Computed values

r²SCAN gives tetragonal Cu<sub>5</sub>AgAu<sub>4</sub> (space group P4/mmm, tetragonal) a Drude plasma frequency of 8.14 eV, a root-mean-square Fermi velocity of 11.5 ×10⁵ m/s, a ρ·λ of 8.71 ×10⁻¹⁶ Ω m², a minimum unscreened plasma frequency of 7.98 eV, a largest principal plasma frequency of 8.22 eV and a resistivity–mean free path product along the best axis of 8.24 ×10⁻¹⁶ Ω m².

r²SCAN predicts that tetragonal Sr<sub>2</sub>Rh<sub>4</sub>GeAs<sub>3</sub> (space group P-4m2, tetragonal) has a volume of 18.6 Å^3/atom.

r²SCAN gives tetragonal ScIr<sub>5</sub>Ga<sub>4</sub> (space group P4/mmm, tetragonal) a Drude plasma frequency of 4.96 eV, a root-mean-square Fermi velocity of 7.41 ×10⁵ m/s, a ρ·λ of 16.5 ×10⁻¹⁶ Ω m², a minimum unscreened plasma frequency of 4.45 eV, a largest principal plasma frequency of 5.20 eV and a resistivity–mean free path product along the best axis of 15.3 ×10⁻¹⁶ Ω m².

r²SCAN gives orthorhombic La<sub>6</sub>RuZn<sub>2</sub> (space group Amm2, orthorhombic) a volume of 29.1 Å^3/atom.

r²SCAN predicts that monoclinic LiPuAs<sub>2</sub> (space group Pm, monoclinic) has a mean energy of the filled arsenic 4p states measured from the Fermi level of -2.47 eV.

r2SCAN+rVV10 gives GaAl4Sb5 (space group Imm2) an elastic tensor component C<sub>11</sub> of 106 GPa, an elastic tensor component C<sub>12</sub> of 22.9 GPa, an elastic tensor component C<sub>13</sub> of 42.0 GPa, an elastic tensor component C<sub>22</sub> of 107 GPa, an elastic tensor component C<sub>23</sub> of 42.1 GPa and an elastic tensor component C<sub>33</sub> of 87.3 GPa.

r²SCAN predicts that CaRhGeSi2 (space group I4mm) has a principal EFG component V<sub>zz</sub> at the Ca site of 0.81 ×10²¹ V/m², an EFG asymmetry parameter η at the Ca site of 0.00, a magnitude of the Ca quadrupole coupling constant of 0.796 MHz, a frequency of the uppermost Ca NQR line of 0.171 MHz, a principal EFG component V<sub>zz</sub> at the Rh site of -2.94 ×10²¹ V/m² and an EFG asymmetry parameter η at the Rh site of 0.00.

r2SCAN+rVV10 shifted to the HSE06 gap predicts that triclinic C<sub>14</sub>H<sub>10</sub>ClN<sub>3</sub>O<sub>3</sub>S (space group P-1, triclinic) has a n(0) of 1.86, an ε<sub>∞</sub> of 3.47, a refractive index at 589 nm of 1.94, a birefringence in the long-wavelength limit of 0.390, a 589 nm birefringence of 0.473 and an Abbe no. of 12.

r2SCAN+rVV10 predicts that orthorhombic K<sub>3</sub>Sn<sub>5</sub>Cl<sub>3</sub>F<sub>10</sub> (space group Cmcm, orthorhombic) has a volume of 19.6 Å^3/atom. In the lab, it shows a volume of 20.22 Å³/atom (173 K, diffraction).

r²SCAN gives tetragonal Cu<sub>2</sub>Au<sub>2</sub>Sn (space group P4/mbm, tetragonal) a Bader volume averaged over Cu sites of 11.4 Å3, a Bader volume averaged over Au sites of 20.1 Å3 and a Bader volume averaged over Sn sites of 19.0 Å3.

r²SCAN gives LaTa2Ni9 (space group R-3m) a spectral reflectance R(λ) at 450 nm of 61 %, a spectral reflectance R(λ) at 550 nm of 67 %, a spectral reflectance R(λ) at 633 nm of 67 % and a spectral reflectance R(λ) at 650 nm of 68 %.

HSE06 gives Y(CH3ON)2(HCO2)3 (space group C2) a computed bandgap energy of 6.44 eV.

r2SCAN with spin–orbit coupling gives triclinic ditin pyrophosphate (Sn<sub>2</sub>P<sub>2</sub>O<sub>7</sub>) (space group P-1, triclinic) a magnitude of the valence-band spin splitting of 0.00 meV, a spin-splitting coefficient α<sub>VB</sub> of 0.00 eV Å, a conduction band spin-splitting energy of 0.00 meV and a conduction-band spin-splitting constant α of 0.00 eV Å.

r²SCAN gives tetragonal AgAuO<sub>2</sub> (space group I4<sub>1</sub>22, tetragonal) an average Ag Bader charge of 0.74 e, an average Au Bader charge of 1.02 e and an average O Bader charge of -0.88 e.

r²SCAN predicts that MnTi2Se2S2 (space group C2/m) has an elastic tensor component C<sub>11</sub> of 112 GPa, an elastic tensor component C<sub>12</sub> of 34.6 GPa, an elastic tensor component C<sub>13</sub> of 31.4 GPa, an elastic tensor component C<sub>22</sub> of 139 GPa, an elastic tensor component C<sub>23</sub> of 37.0 GPa and an elastic tensor component C<sub>33</sub> of 120 GPa.

r2SCAN+U predicts that marokite (CaMn<sub>2</sub>O<sub>4</sub>) has a B/G of 1.61, a P-wave velocity V<sub>P</sub> of 7.08 km s⁻¹, a transverse sound velocity of 4.13 km s⁻¹, a mean sound speed of 4.58 km s⁻¹, a T<sub>Debye</sub> of 614 K and a κ<sub>L</sub>,min of 1.7 W m⁻¹ K⁻¹.

r²SCAN predicts that tetragonal LiAg<sub>2</sub>VS<sub>4</sub> (space group I-42m, tetragonal) has a magnitude of the S quadrupole coupling constant of 5.08 MHz and a frequency of the uppermost S NQR line of 2.54 MHz.

r²SCAN predicts that triclinic K<sub>6</sub>Pb<sub>2</sub>O<sub>5</sub> (space group P-1, triclinic) has an elastic tensor component C<sub>45</sub> of -2.7 GPa, an elastic tensor component C<sub>46</sub> of 0.8 GPa and an elastic tensor component C<sub>56</sub> of -0.6 GPa.

HSE06 predicts that monoclinic SrCuMnTe<sub>3</sub> (space group P2<sub>1</sub>/m, monoclinic) has a computed bandgap energy of 0.00 eV.

r2SCAN+rVV10 predicts that trigonal RbKOsCl<sub>6</sub> (space group P312, trigonal) has a magnitude of the K quadrupole coupling constant of 2.39 MHz, a frequency of the uppermost K NQR line of 1.20 MHz, a principal EFG component V<sub>zz</sub> at the Cl site of 18.5 ×10²¹ V/m², an EFG asymmetry parameter η at the Cl site of 0.23, a magnitude of the Cl quadrupole coupling constant of 36.6 MHz and a frequency of the uppermost Cl NQR line of 18.4 MHz.

r²SCAN gives monoclinic Y<sub>2</sub>CuSn<sub>2</sub> (space group C2/m, monoclinic) a volume of 23.8 Å^3/atom.

r2SCAN+rVV10 gives Cs2SnBr2Cl2 (space group I4/mmm) a m<sub>e</sub>* in the ab plane of 0.24 m0 and an effective mass of electrons along the crystallographic c axis of 3.7 m0.

r2SCAN+U+rVV10 predicts that monoclinic CuSiF<sub>6</sub>·4H<sub>2</sub>O (space group P2<sub>1</sub>/c, monoclinic) has a computed minimum direct energy gap of 3.48 eV.

HSE06 gives cubic Ba<sub>2</sub>LaIrO<sub>6</sub> (space group Fm-3m, cubic) a computed bandgap energy of 0.92 eV.